NiIr2CoSi4 (Pm) / SevenNet-0 (machine-learned potential) / average volume per atom: 13.1 Å³ per atom
ordered SnS0.6Se0.4 (Imm2) / MACE-MPA-0 (machine-learned potential) / average volume per atom: 27.5 Å³ per atom
zinc-blende CdTe (F-43m) / PBEsol / average volume per atom: 34.2 Å³ per atom [experimental value: volume = 34.01 Å³/atom (diffraction)]
PtNbTe4 (P2/m) / PBE+D3(BJ) / average volume per atom: 25.7 Å³ per atom
AuCoSi2As2 (R3m) / MACE-MPA-0 (machine-learned potential) / average volume per atom: 17.0 Å³ per atom
GeSi2 (P-3m1), +2% (0001) biaxial strain / GFN1-xTB (tight binding) / average volume per atom: 23.3 Å³ per atom
ordered In0.5Ga0.5As (P3m1) / revTPSS / average volume per atom: 25.7 Å³ per atom
niobium phosphide (NbP) (I4_1md), +0.5% (100) biaxial strain / PET-MAD-S 1.6 (machine-learned potential) / average volume per atom: 16.1 Å³ per atom
NbTa2CN2 (Amm2) / PBE / average volume per atom: 11.8 Å³ per atom
Co2NiCu2 (R3m), -1% biaxial strain in the (0001) plane / MACE-MPA-0 (machine-learned potential) / average volume per atom: 11.2 Å³ per atom
CrMoN2 (R-3m) / PBE (remark: not the ground state) / average volume per atom: 9.6 Å³ per atom
Cd3Sc2Sb4 (P-43m), P = 1 GPa / PET-MAD-S 1.6 (machine-learned potential) / average volume per atom: 31.6 Å³ per atom